DFT results

alpha-MoSi2 (I4/mmm), (001) surface, 11.7 Å film
functional: PBE
work function: 4.44 eV
experimental value: MoSi2 (I4/mmm): work function 4.73 eV

rhombohedral Zr3N2(0001) surface (#167), d_slab = 10.4 Å
functional: r2SCAN
work function: 4.52 eV

GeO2 (germanium oxide), thin (001)-oriented layer, t ≈ 9 Å, outermost O atoms replaced with S
functional: PBE
work function: 4.64 eV

L10 CoNi (P4/mmm), (110) surface, 5.1 Å film
functional: PBEsol
work function: 4.88 eV

Ti2VMoN2 (Imm2), (100) surface, 8.0 Å film
functional: PBEsol
work function: 3.65 eV

zinc-blende tantalum monocarbide(110) surface, d_slab = 8.4 Å
functional: LDA
work function: 4.41 eV
experimental value: TaC (Fm-3m): work function 4.38 eV

orthorhombic Ru2PAs(010) surface (#26), d_slab = 19.4 Å
functional: PBE
work function: 4.18 eV

NiCu6, thin (001)-oriented layer, thickness ≈ 8 Å, indexed as {311} in the underlying cubic cell
functional: r2SCAN
work function: 4.55 eV

CaYAgGe (C2/m), (100) surface, 16.6 Å film
functional: PBE
work function: 2.89 eV

orthorhombic Hf2TiN3(001) surface (#71), d_slab = 18.7 Å
functional: PBEsol
work function: 3.62 eV

Ti2SiGe3 (C2), (100) surface, 8.7 Å film
functional: PBE
work function: 4.21 eV

theta-Al2Cu (I4/mcm), (101) surface, 7.5 Å film
functional: optB88-vdW
work function: 4.51 eV

monoclinic Cr3Te4(110) surface (#12), d_slab = 11.2 Å
functional: PBEsol
work function: 4.72 eV
experimental value: Cr3Te4 (C2/m): work function 5.49 eV (film, 7 nm, synchrotron photoemission)

monoclinic Ru2Rh(001) surface (#15), d_slab = 6.4 Å
functional: PBEsol
work function: 5.20 eV

CsCl-type LiAg(110) surface, d_slab = 4.4 Å
functional: PBEsol
work function: 3.46 eV

CuSnO2 (P4mm), sheet, 1 layer
functional: PBEsol
remark: doubtful
work function: 5.04 eV